Q: What does DFT-r2SCAN give for tetragonal MnNi3Pt (I4mm) (remark: not the ground state; doubtful)?
A: The enthalpy of formation is -0.13 eV atom⁻¹.

Task: estimate the optB88-vdW result for rhombohedral Mg3Pt2Cd2 (R-3m) (remark: doubtful: it includes the strain energy of another functional's geometry).
Answer: enthalpy of formation -0.52 eV atom⁻¹

Q: What does vdW-DF-cx give for tetragonal K2NaLaF6 (P4/mbm) (remark: doubtful: it includes the strain energy of another functional's geometry)?
A: The enthalpy of formation is -3.31 eV atom⁻¹.

Q: What does AM05 give for tetragonal CaCu6As2 (P4/mmm) (remark: doubtful: it includes the strain energy of another functional's geometry)?
A: The enthalpy of formation is -0.24 eV atom⁻¹.

Q: What does DFT-PBEsol give for hexagonal HfPtSi (P-62m)?
A: The enthalpy of formation is -1.12 eV atom⁻¹.

Task: estimate the MACE-MPA-0 (machine-learned potential) result for tetragonal MnFe4Co2Ni (I4/mmm).
Answer: enthalpy of formation 0.05 eV atom⁻¹

Q: What does DFT-HSE06 give for trigonal Hg2SnS2Te (P3m1) (remark: doubtful: it includes the strain energy of another functional's geometry)?
A: The enthalpy of formation is -0.09 eV atom⁻¹.

Q: What does rVV10 give for triclinic C12H4I4Se2S4 (P-1)?
A: The enthalpy of formation is 0.16 eV atom⁻¹.

Task: estimate the PET-OMat-S (machine-learned potential) result for Hf5Mo4 (P-3m1).
Answer: enthalpy of formation -0.03 eV atom⁻¹

Task: estimate the revTPSS result for P2S2Se (Immm) (remark: doubtful: it includes the strain energy of another functional's geometry).
Answer: enthalpy of formation 0.16 eV atom⁻¹

Task: estimate the revTPSS result for tetragonal NiCo2Al3 (I4/mmm) (remark: doubtful: it includes the strain energy of another functional's geometry).
Answer: enthalpy of formation -0.61 eV atom⁻¹

Q: What does rev-vdW-DF2 give for rhombohedral SnNS3 (R-3)?
A: The enthalpy of formation is 0.12 eV atom⁻¹.

Task: estimate the DFT (LDA) result for tetragonal NbVAu8Ag2 (P4/mmm) (remark: doubtful: it includes the strain energy of another functional's geometry).
Answer: enthalpy of formation -0.06 eV atom⁻¹

Task: estimate the PET-OMat-S (machine-learned potential) result for VCoFe6Pt2Ni6 (Cm).
Answer: enthalpy of formation -0.07 eV atom⁻¹

Task: estimate the DFT-PBEsol result for Fr8Pd4SbP3 (Imm2).
Answer: enthalpy of formation -0.28 eV atom⁻¹

Task: estimate the rVV10 result for C5H4N2O3Se2 (P-1).
Answer: enthalpy of formation -0.37 eV atom⁻¹

Q: What does DFT-HSE06 give for cubic TiAg (Pm-3m)?
A: The enthalpy of formation is 0.11 eV atom⁻¹.
In the lab, TiAg (P4/nmm) shows a formation enthalpy of -0.01658 eV/atom (powder, direct synthesis calorimetry).

Q: What does DFT-r2SCAN give for rhombohedral In2Al5P5N2 (R3m)?
A: The enthalpy of formation is -0.53 eV atom⁻¹.

Q: What does PET-OMat-S (machine-learned potential) give for tetragonal Ti3Fe4Ga (P4/mmm)?
A: The enthalpy of formation is -0.37 eV atom⁻¹.

Task: estimate the DFT (LDA) result for tetragonal CoNi4 (I4/mmm).
Answer: enthalpy of formation 0.00 eV atom⁻¹

Task: estimate the MS1 result for tetragonal Pt5AgP (P4/mmm).
Answer: enthalpy of formation -0.16 eV atom⁻¹

Q: What does RPA@r2SCAN give for rhombohedral Ga4AlBN6 (R3)?
A: The enthalpy of formation is -0.76 eV atom⁻¹.

Q: What does r2SCAN+D3(BJ) give for trigonal LuHBrI (P-3m1)?
A: The enthalpy of formation is -1.64 eV atom⁻¹.

Task: estimate the DFT-r2SCAN result for C8H6CrS4 (P-1) (remark: doubtful: it includes the strain energy of another functional's geometry).
Answer: enthalpy of formation 0.24 eV atom⁻¹